DFT results

We ran r²SCAN on YAgSn2S4 (space group P2/m) (+2% uniaxial strain along [001], other dimensions held) (remark: without LO-TO splitting) and found that its highest Γ-point phonon frequency is 274 cm^-1.
When TiTa3C2 (space group P3m1) is calculated with PBEsol (remark: without LO-TO splitting), the highest Γ-point phonon frequency is 668 cm^-1.
When RaCd2Sb2 (space group P-3m1) (at 6 GPa) is calculated with r²SCAN (remark: without LO-TO splitting), the highest Γ-point phonon frequency is 161 cm^-1.
We ran PET-MAD-S 1.6 (machine-learned potential) on CaLaGaSi (space group Amm2) (remark: without LO-TO splitting) and found that its highest Γ-point phonon frequency is 251 cm^-1.
We ran PBEsol on Mg2TiTaN4 (space group P2/m) (remark: without LO-TO splitting) and found that its highest Γ-point phonon frequency is 698 cm^-1.
When Ca2TiO4 (space group Pbam) is calculated with r²SCAN (remark: without LO-TO splitting), the highest Γ-point phonon frequency is 682 cm^-1.
When MoAlB4 (space group P6/mmm) (-2.4% uniaxial strain along [1-100], other dimensions held) is calculated with PET-OMat-S (machine-learned potential) (remark: without LO-TO splitting), the highest Γ-point phonon frequency is 1009 cm^-1.
We ran PBEsol on Na2AgCl3 (space group Immm) (-1% biaxial strain in the (001) plane) (remark: without LO-TO splitting) and found that its highest Γ-point phonon frequency is 210 cm^-1.
We ran optB88-vdW on ZrWS4 (space group P2/m) (remark: without LO-TO splitting) and found that its highest Γ-point phonon frequency is 358 cm^-1.
We ran HSE12s on Mn2AlGe (space group I4mm) (remark: without LO-TO splitting) and found that its highest Γ-point phonon frequency is 449 cm^-1.
We ran HSE06 on InVO4 (space group Cmcm) (+1.5% shear strain between [010] and [001]) (remark: without LO-TO splitting) and found that its highest Γ-point phonon frequency is 978 cm^-1. Measurements on unstrained InVO4 (Cmcm) find a highest zone-centre phonon of 918 cm⁻¹ (Raman).
When TiIr2Ga (space group Fm-3m) (on the lattice of MnIr2Ga) is calculated with HSE12 (remark: without LO-TO splitting), the highest Γ-point phonon frequency is 269 cm^-1.
We ran LDA on Li3N (space group Pm-3m) (remark: without LO-TO splitting) and found that its highest Γ-point phonon frequency is 710 cm^-1.
When NaRuF6 (space group P312) is calculated with HSE06 (remark: without LO-TO splitting), the highest Γ-point phonon frequency is 676 cm^-1.
We ran PET-MAD-S 1.6+D3(BJ) (machine-learned potential) on Cd3Hg2Zn3S8 (space group P3m1) (-3% biaxial strain in the (0001) plane, other dimensions held) (remark: without LO-TO splitting) and found that its highest Γ-point phonon frequency is 369 cm^-1.
When PdIn (space group Pm-3m) (-2% biaxial strain in the (111) plane) is calculated with r²SCAN (remark: without LO-TO splitting), the highest Γ-point phonon frequency is 160 cm^-1.
We ran GFN1-xTB (tight binding) on Ga4PAs2Sb (space group P-42m) (remark: without LO-TO splitting) and found that its highest Γ-point phonon frequency is 281 cm^-1.
When KNaTl2O2 (space group Cm) is calculated with HSE06 (remark: without LO-TO splitting), the highest Γ-point phonon frequency is 358 cm^-1.
We ran LDA on NaBeP (space group P-6m2) (remark: without LO-TO splitting) and found that its highest Γ-point phonon frequency is 677 cm^-1.
When Co2RhAl (space group P4/mmm) is calculated with HISS (remark: without LO-TO splitting), the highest Γ-point phonon frequency is 312 cm^-1.
We ran PBEsol on TaV3N4 (space group Cmm2) (remark: without LO-TO splitting) and found that its highest Γ-point phonon frequency is 696 cm^-1.
When In3AlAs2Sb2 (space group Pmm2) (+1% uniaxial strain along [010]) is calculated with r²SCAN (remark: without LO-TO splitting), the highest Γ-point phonon frequency is 321 cm^-1.
When antiperovskite Y3InC is calculated with PBEsol (remark: without LO-TO splitting), the highest Γ-point phonon frequency is 315 cm^-1.
We ran PBEsol on InGaAs2 (space group Cm) (remark: without LO-TO splitting) and found that its highest Γ-point phonon frequency is 247 cm^-1.
When Sn3Ge4C (space group P3m1) (at 6 GPa) is calculated with PBEsol (remark: without LO-TO splitting), the highest Γ-point phonon frequency is 599 cm^-1.
When 2H-Ag is calculated with r²SCAN (remark: without LO-TO splitting), the highest Γ-point phonon frequency is 161 cm^-1.
When BeMg2Zn2Te5 (space group R3m) (+1.2% uniaxial strain along [1-100]) is calculated with PBEsol (remark: without LO-TO splitting), the highest Γ-point phonon frequency is 469 cm^-1.
We ran PBEsol on Ni8Al3C (space group P422) (remark: without LO-TO splitting) and found that its highest Γ-point phonon frequency is 537 cm^-1.
We ran PET-OMat-S+D3(BJ) (machine-learned potential) on HfSSe (space group P3m1) (-0.8% biaxial strain in the (0001) plane) (remark: without LO-TO splitting) and found that its highest Γ-point phonon frequency is 329 cm^-1.
We ran PET-OMat-S (machine-learned potential) on CrB-type NbB (space group Cmcm) (remark: without LO-TO splitting) and found that its highest Γ-point phonon frequency is 591 cm^-1.
We ran MACE-MPA-0 (machine-learned potential) on Fe2AlSi (space group P4/mmm) (-2.4% biaxial strain in the (100) plane) (remark: without LO-TO splitting) and found that its highest Γ-point phonon frequency is 382 cm^-1.
We ran r²SCAN on Ca2Rh3Li (space group R-3m) (remark: without LO-TO splitting) and found that its highest Γ-point phonon frequency is 419 cm^-1.